TaVIr10 in Imm2, +3.6% biaxial strain in the (001) plane, other dimensions held; r²SCAN; density of states N(E) averaged over approximately E_F ± 0.4 eV 0.934 states/eV per atom; energy relative to the unstrained structure 85.37 meV/atom; half-trace of the in-plane stress tensor (compression negative) 23.84 GPa
Al7P2As3Sb2 in R3m; r²SCAN; electron band mass 0.35 m₀
RbCrSe2 in R-3m, spins up-up-down-down; PBEsol+SOC; highest spin magnetic moment among all atomic sites 2.876 Bohr magnetons; largest single-atom μ_orb (magnitude) 0.001 Bohr magnetons; magnetic energy difference ΔE vs. the FM-start calculation 58.59 meV per Cr atom
Al4B3P3As4 in R3m; r²SCAN; computed lowest direct bandgap 0.795 eV
Ca2MgRhO6 in R-3, (0001) plane strained biaxially by -1.2%; PET-OMat-S (machine-learned potential) (remark: not the ground state); energy relative to the unstrained structure 2.793 meV/atom; half-trace of the in-plane stress tensor (compression negative) -3.148 GPa
Zn3CuS4 in P-43m, ε = +3% along [111], all other strain components zero; PBEsol+DMFT; computed band gap 0.00 eV
LaScAl2O6 in P-3m1, uniaxial strain ∥ [11-20]: +1.5%; r²SCAN; strain averaged over the two transverse directions -0.518 %
cubic Pb2ScNbO6 in Fm-3m; GGA-PBEsol; computed lowest direct bandgap 2.534 eV; vs experiment: Pb2ScNbO6 (alloy, Pm-3m): band gap 3.2 eV (optical absorption edge)
MnCu4Hg5 in P4/mmm; MS-PBEl; net magnetic moment μ 0.41 μ_B/atom
TiMo5NiPt in Pmm2; r²SCAN; V/N 15.0 A^3/atom
Zn5HgSe3Te3 in P3m1, at 1 GPa; GGA-PBEsol; electron band mass 0.06 m₀
Sr3Cd2SnGe in Imm2; GGA-PBEsol; E_f -0.49 eV per atom
Li4FeP2 in Immm; HSE (remark: doubtful: it includes the strain energy of another functional's geometry); E_f -0.35 eV per atom
C8H10N2O3 in Cc, at 2 GPa; LDA (remark: doubtful: the cell isn't fully relaxed); V/N 7.7 A^3/atom; vs experiment: C8H10N2O3 (Cc) at ambient pressure: volume 10.17 Å³/atom (223 K, diffraction)
Ta7Au6 in R-3m; PET-OMAD-S (machine-learned potential) (remark: without LO-TO splitting); ω_max(Γ) 266 cm⁻¹
BaIrPb in P4/nmm, P = 8 GPa; r2SCAN+SOC; V/N 25.6 A^3/atom
ZrRhPdCo in Pmmm; r²SCAN; bulk modulus B_0 183 GPa
Ga2TeSe in P-6m2; rev-vdW-DF2 (remark: doubtful: the gap is so narrow that the bands may be inverted); harmonic mean of the directional hole effective masses 0.126 m₀
AlGaO3 in C2/c, (001) plane strained biaxially by +0.8%; r²SCAN; electron band mass 0.35 m₀
Zr4Co3NiSi4 in Pm, shear strain of +1.5% between the [010] and [001] directions; vdW-DF-cx; computed band gap 0.00 eV
Sc4IrCoFe2 in R-3m; vdW-DF2 (remark: doubtful: it includes the strain energy of another functional's geometry); E_f -0.45 eV per atom
Hf2SSeTe2 in Pmm2; HSEsol; computed band gap 0.00 eV
Mo3S4Se2 in Cm, (001) plane strained biaxially by +1.5%; rev-vdW-DF2; V/N 19.0 A^3/atom
tetragonal CHN in I4mm, P = 1 GPa; r2SCAN+D4 (remark: doubtful); harmonic mean of the directional hole effective masses 2.311 m₀
CoRhAs2 in Pmn2_1; mBEEF; density of states N(E) averaged over approximately E_F ± 0.2 eV 0.499 states/eV per atom; relative total energy (P21/m phase taken as zero) 28.06 meV/atom
Ti3NbAl12 in Im-3m; GGA-PBEsol; reflectance at 589 nm 48.10 %; refractive index at 589 nm 2.876; absorption index k at 589 nm 2.672; refractive index at 193 nm 0.908; absorption index k at 193 nm 3.208
NbCu7 in Fm-3m; GGA-PBEsol (remark: doubtful); density of states N(E) averaged over approximately E_F ± 0.2 eV 0.664 states/eV per atom; highest spin magnetic moment among all atomic sites 0.811 Bohr magnetons
CaB2O4 in Cccm; MACE-MPA-0 (machine-learned potential); G_H 62.07 GPa; polycrystalline Young's modulus (Hill) 154.9 GPa; Poisson's ratio (Voigt–Reuss–Hill average) 0.248; aggregate compressional wave velocity V_P 7.886 km s⁻¹; transverse sound velocity v_t of the polycrystalline aggregate 4.567 km s⁻¹; elastic-constant Debye temperature T_D 700.0 K
Cd2HfZrN4 in Imma, Imma configuration, 62% heteroatomic pairs; HISS+SOC (remark: doubtful: it includes the strain energy of another functional's geometry); energy relative to the ordered P2/m structure 130.2 meV/atom
Ag2Ga2SSe3 in P1, P1 order with 58% unlike pairs; r²SCAN; energy relative to the ordered C2 structure 74.83 meV/atom
MgVF6 in Fm-3m; r²SCAN; highest spin magnetic moment among all atomic sites 1.012 Bohr magnetons
NaYSSe in R3m; optB88-vdW; harmonic mean of the directional hole effective masses 0.535 m₀